Calculated properties

Task: estimate the DFT-LDA result for Bi1 La1 O6 Sc2 (space group P-3m1).
Answer: calculated min. direct gap 2.049 eV

Q: What does r²SCAN+rVV10 give for Hf1 O4 Sn1 (space group P-4m2) (under 20 GPa pressure)?
A: The calculated min. direct gap is 3.194 eV.

Q: What does SevenNet-0 (machine-learned potential) give for Rh (space group Fm-3m)?
A: The VRH shear modulus G is 62.70 GPa, the Hill Young's modulus EH is 173.8 GPa, the elastic tensor component C11 is 300.7 GPa, the elastic tensor component C12 is 228.9 GPa and the elastic tensor component C44 is 91.03 GPa.
Experiment gives it a shear modulus of 153 GPa, a Young's modulus of 378 GPa, a C11 of 413 GPa (single crystal), a C12 of 194 GPa (single crystal) and a C44 of 184.1 GPa (single crystal, 300 K).

Task: estimate the GGA-PBEsol result for fcc aluminium.
Answer: V/N 16.1 Å³/atom
In experiments on it, the volume is 16.41 Å³/atom (diffraction).

Task: estimate the PBEsol+U result for Ge2 Ru2 Y1 (space group I4/mmm).
Answer: calculated bandgap 0.00 eV

Q: What does GGA-PBEsol give for As1 Ga1 In1 P1 (space group P3m1) (under 4 GPa pressure)?
A: The V/N is 22.7 Å³/atom.

Q: What does HSEsol give for Mn2 Nb1 O8 Ti1 (space group Cmmm) (remark: not the ground state)?
A: The calculated bandgap is 0.00 eV.

Task: estimate the r²SCAN result for K1 Nb1 Se3 (space group R3m).
Answer: mass per unit volume 4.425 g/cm^3, mean nearest-neighbour (NN) spacing 2.631 angstrom, a-axis length 7.231 angstrom, cell parameter along the c axis 9.171 angstrom and avg. 1NN shell distance (Se site) 2.384 angstrom

Task: estimate the GGA-PBE result for chalcopyrite lithium indium disulfide.
Answer: lowest ω_opt(Γ) (< 0 if imaginary) 85.60 cm^-1, orientationally averaged electronic relative permittivity εr,∞ 4.978, isotropically averaged refractive index n(λ → ∞) 2.231 and ne − no 0.074
Measurements on LiInS2 (Pna21) find a refractive index of 2.2265 (single crystal, at 650 nm, middle principal value, as-grown).

Task: estimate the GGA-PBEsol result for dirhodium trioxide (Rh2O3) (space group R-3c) (under biaxial strain of +1.5% in the (10-10) plane, other dimensions fixed).
Answer: hole effective mass mh* harmonically averaged over directions 2.169 mₑ and mean in-plane normal stress in the tension-positive convention 7.446 GPa

Q: What does GGA-PBE give for Cu1 Hf5 Sn3 (space group P63/mcm) ((0001) plane strained biaxially by -1%) (remark: doubtful: it includes the strain energy of another functional's geometry)?
A: The strain energy is 15.07 meV/atom.

Q: What does DFT-LDA give for CoGe (space group Pm-3m)?
A: The total magnetic moment per atom is 0.24 μB/atom.

Q: What does SevenNet-l3i5 (machine-learned potential) give for Ag3 Cu1 Ni2 Sn2 (space group P-4m2) (remark: doubtful: it relaxed to a cell whose proportions differ from the given one's by over 8%)?
A: The VRH shear modulus G is 21.33 GPa, the Hill Young's modulus EH is 60.30 GPa, the elastic tensor component C11 is 146.1 GPa, the elastic tensor component C12 is 95.79 GPa, the elastic tensor component C13 is 108.0 GPa and the elastic tensor component C33 is 127.4 GPa.

Task: estimate the DFT-LDA result for Bi1 S4 Sb1 Sn1 (space group R3m).
Answer: V/N 23.4 Å³/atom

Task: estimate the rev-vdW-DF2 result for Pd2Se3S (space group Pc) (at 1 GPa).
Answer: a-axis length 5.881 angstrom, unit cell dimension b 7.042 angstrom, cell parameter along the c axis 5.807 angstrom, mass per unit volume 6.654 g/cm^3, mean nearest-neighbour (NN) spacing 2.360 angstrom and minimum distance from S to its nearest neighbors 2.282 angstrom

Task: estimate the TPSS result for Ge2 Si2 Ta1 Ti3 (space group Pmmm) (remark: doubtful: the average over energy may be far from the value at the Fermi level itself, and can even change the other way).
Answer: DOS within ~0.2 eV of EF 0.605 states/eV per atom

Task: estimate the r²SCAN result for yttrium monoaluminate (YAlO3) (space group R-3c).
Answer: V/N 10.1 Å³/atom
As measured, YAlO3 (P63/mmc) has a volume of 12.34 Å³/atom (diffraction).

Task: estimate the PET-MAD-S 1.6 (machine-learned potential) result for NbTaMo2Si4 (space group Pmmm) (remark: without LO-TO splitting).
Answer: highest phonon wavenumber at q = 0 (without LO–TO splitting) 382 cm^-1

Q: What does TPSS give for KCaWNbO6 (space group F-43m)?
A: The V/N is 12.8 Å³/atom.

Task: estimate the rev-vdW-DF2 result for gallium mononitride (GaN) (space group P63/mmc) (remark: doubtful).
Answer: hole effective mass mh* harmonically averaged over directions 1.617 mₑ
Measurements on GaN (phase not stated) find a hole mass of 0.6 m_e (4 K).

Task: estimate the PBEsol+D3(BJ)-ATM result for Hf2 K1 La1 O6 (space group P4/mmm) (under 1.5 GPa pressure).
Answer: lowest ω_opt(Γ) (< 0 if imaginary) -49.89 cm^-1

Q: What does PBE+U give for Au1 In1 O4 Sn1 (space group Pmc21)?
A: The calculated bandgap is 0.00 eV.

Task: estimate the PET-OMat-S (machine-learned potential) result for Se4 Te2 Zr3 (space group C2/m) (under 1.5 GPa pressure).
Answer: V/N 27.0 Å³/atom

Task: estimate the HSE06@PBE result for In2GaAlN4 (space group P3m1) (+1% biaxial strain in the (11-20) plane).
Answer: calculated min. direct gap 1.397 eV